crystal  space group  system  functional  remark  result  measured
face-centered cubic platinum  -  -  WC  -  bulk modulus B_0 277 GPa  bulk modulus 278.3 GPa (fcc)
wurtzite indium monoarsenide  P63mc  -2% uniaxial strain along [1-100]  GFN1-xTB (tight binding)  -  softest optical mode frequency at q = 0 (negative if unstable) 10.03 cm^-1  -
Ta5Cr3Al2C6  P3m1  +1.5% biaxial strain in the (0001) plane  PET-OMat-S (machine-learned potential)  -  V/N 12.2 Å³/atom  -
BaPbOS  R3m  -1% uniaxial strain along [0001]  RPBE  -  energy relative to the unstrained structure 0.435 meV per atom; uniaxial stress σ (positive in tension) -0.540 GPa  -
ordered ReS1.5Se0.5  P3m1  -  rVV10  -  V/N 19.0 Å³/atom  -
ordered Zr0.25Ti0.75O2  C2/m  at 6 GPa  DFT (PBE)  doubtful  electron effective mass m* 0.85 m0  -
In4C2Ge  R3m  -  SCAN  doubtful: it includes the strain energy of another functional's geometry  ΔH_f 0.78 eV/atom  -
CdSnMgO3  P4mm  -  PBE+D3(BJ)  -  V/N 14.1 Å³/atom  -
Ca2TiSnO6  Amm2  -  MACE-MPA-0 (machine-learned potential)  -  ΔH_f -2.75 eV/atom  -
C15 ZrCo2  Fd-3m  -  DFT (PBEsol)  -  V/N 13.1 Å³/atom  volume 13.89 Å³/atom (diffraction)
Pd2PtNi5  P4/mmm  -  SevenNet-l3i5 (machine-learned potential)  without LO-TO splitting  highest-frequency Γ mode without LO–TO splitting 224 cm^-1  -
PtPdGeSi  Pmc21  +1.6% uniaxial strain along [001], other dimensions held  r2SCAN meta-GGA  -  density of states N(E) averaged over approximately E_F ± 0.2 eV 0.235 states/eV per atom; energy relative to the unstrained structure 2.990 meV per atom; uniaxial stress σ (positive in tension) 3.777 GPa  -